Computed values

chalcopyrite CdSnAs2 [I-42d] was studied in HSE06+D3, where its calculated min. direct gap equals 0.42 eV. Experiment gives it a band gap of 0.26 eV (chalcopyrite).
Within QSGW, pyrochlore Sn₂Ta₂O₇ (geometry: r2SCAN) is found to have a calculated energy band gap of 3.19 eV.
Ba₂B₁₀O₁₇ [P1̄] was studied in HSEsol (remark: it relaxed far from the starting structure), where its enthalpy of formation equals -2.76 eV atom⁻¹.
Within PET-OMATPES (a learned potential that was trained on r²SCAN), at its own relaxed structure and not DFT's, rock-salt silver monofluoride is found to have an enthalpy of formation of -1.14 eV atom⁻¹. In the lab, it shows a formation enthalpy of -206 kJ/mol (cubic, 298 K).
NiNb2O6 [Pbcn] was studied in revPBE, where its cell length a equals 14.234 Å, its lattice constant b equals 5.801 Å and its lattice parameter c equals 5.078 Å. When NiNb2O6 (Pbcn) is measured, a = 14.023, b = 5.677, c = 5.018 Å (columbite, orthorhombic, 300 K, Pbcn setting, powder XRD, on the paper's own axes).
InNbO₄ (indium orthoniobate) [P2/c] was studied in HSEsol, where its cell length a equals 4.816 Å, its lattice constant b equals 5.739 Å, its lattice parameter c equals 5.102 Å and its lattice parameter β equals 91.04 degrees. In the lab, InNbO4 (P2/c) shows a = 4.836, b = 5.771, c = 5.144 Å (powder X-ray diffraction, on the paper's own axes).
Rb₂CO₃ (dirubidium carbonate) [P2₁/c] was studied in GGA-PBEsol, where its atomic volume equals 18.0 Å³/atom. As measured, it has a volume of 17.98 Å³/atom (diffraction).
Within vdW-DF3-opt2, K₂CuNbS₄ [Fddd] is found to have an enthalpy of formation of -1.11 eV atom⁻¹.
Within BLYP, alpha-stannous oxide (remark: it relaxed far from the starting structure) is found to have a cell length a of 3.917 Å and a lattice parameter c of 12.203 Å. In experiments on it, a = 3.81 Å (tP4).
tetragonal CsPb2Br5 [I4/mcm] was studied in HSEsol, where its elastic stiffness coefficient c33 equals 14.5 GPa, its elastic stiffness coefficient c44 equals 8.7 GPa and its elastic stiffness coefficient c66 equals 16.8 GPa.
1T-titanium(IV) selenide [P3̄m1] was studied in r²SCAN+D4, where its atomic volume equals 22.3 Å³/atom. When TiSe2 (P-3m1) is measured, the volume is 21.60 Å³/atom (diffraction).
Within BEEF-vdW, orthorhombic lead dichloride is found to have a cell length a of 7.886 Å, a lattice constant b of 4.637 Å and a lattice parameter c of 9.567 Å. Experimentally, PbCl2 (Pnma) has a = 7.608, b = 4.525, c = 9.03 Å (on the paper's own axes).